Computed values

crystal  space group  case  theory  mean atomic volume [Å³ per atom]  experiment
In2AlP2As  #156  pressure: 1 GPa  MACE-MPA-0 (machine-learned potential)  25.1  -
Ba2ZrTiO6  #99  initial structure: P4mm  PBEsol  13.8  -
Ga5AlN6  #146  -0.5% strain applied along the [0001] axis  GFN1-xTB (tight binding)  12.8  -
BaSrHf2O6  Imm2  -  MACE-MPA-0+D3(BJ) (machine-learned potential)  14.2  -
IrSi  #198  -  revPBE  13.6  IrSi (Pnma): volume 13.99 Å³/atom (diffraction)
MoVSn2S8  #12  -  MACE-MPA-0 (machine-learned potential)  21.9  -
AlP  #194  -  PBEsol  19.4  -
ordered Cd0.5Zn0.5S  #156  pressure: 6 GPa  Stillinger-Weber (force field)  20.7  -